Computed values

r2SCAN+rVV10 predicts that Cu$_{2}$ZrSc$_{3}$ (space group P4/mmm) has a bulk modulus of 87 GPa. DFT-r2SCAN gives Sr3In2P4 (space group Pnnm) a bulk modulus of 46 GPa. DFT-r2SCAN gives Ba$_{2}$Ge (space group Pnma) a bulk modulus of 24 GPa. DFT-r2SCAN predicts that TlIn5S6 (space group P21/m) has a bulk modulus of 37 GPa. DFT-r2SCAN gives Mg5RhPb (space group P4/mmm) a bulk modulus of 55 GPa. DFT-r2SCAN gives cubic NbC a bulk modulus of 313 GPa. As measured, NbC (Fm-3m) has a bulk modulus of 281 GPa (powder, synchrotron X-ray diffraction in a diamond anvil cell to 38 GPa). DFT-r2SCAN predicts that GaZnMnTi (space group Pmmm) has a bulk modulus of 104 GPa. DFT-PBEsol gives AlInPd$_{2}$ (space group P4/mmm) a bulk modulus of 149 GPa. r2SCAN+rVV10 predicts that Mg3P2 (space group P42/nmc) has a bulk modulus of 62 GPa. DFT-r2SCAN predicts that TaNb2C2 (space group C2/c) has a bulk modulus of 243 GPa. r2SCAN+rVV10 predicts that hexagonal GaTe (space group P63/mmc) has a bulk modulus of 26 GPa. Measurements on GaTe (C2/m) find a bulk modulus of 36.1 GPa (high-pressure diffraction). DFT-r2SCAN predicts that RuAlSrO$_{5}$ (space group C2/c) has a bulk modulus of 129 GPa. DFT-r2SCAN predicts that Sc5Zr3N8 (space group R-3m) has a bulk modulus of 231 GPa. DFT-r2SCAN gives Pt$_{2}$ScSi (space group Cmcm) a bulk modulus of 189 GPa. DFT-r2SCAN gives Co$_{12}$YB$_{6}$ (space group R$\bar{3}$m) a bulk modulus of 215 GPa. DFT-r2SCAN predicts that Mg2SnGeN4 (space group I-42m) has a bulk modulus of 152 GPa. r2SCAN+D4 gives Lu$_{2}$CI$_{2}$ (space group R$\bar{3}$m) a bulk modulus of 36 GPa. r2SCAN+rVV10 gives Ag$_{2}$NaCsTe$_{2}$ (space group P$\bar{3}$m1) a bulk modulus of 31 GPa. DFT-r2SCAN predicts that ScYSiO$_{5}$ (space group C2/c) has a bulk modulus of 124 GPa. r2SCAN+rVV10 predicts that Sn$_{2}$Al$_{2}$O$_{7}$ (space group C2/c) has a bulk modulus of 114 GPa. DFT-r2SCAN predicts that Al$_{2}$MgTe$_{4}$ (space group I$\bar{4}$) has a bulk modulus of 30 GPa. DFT-r2SCAN predicts that PrCo12B6 (space group R-3m) has a bulk modulus of 212 GPa. r2SCAN+D4 gives Sb$_{4}$O$_{5}$I$_{2}$ (space group P2$_{1}$/c) a bulk modulus of 34 GPa. r2SCAN+U predicts that Mn3V2Si3O12 (space group Ia-3d) has a bulk modulus of 162 GPa.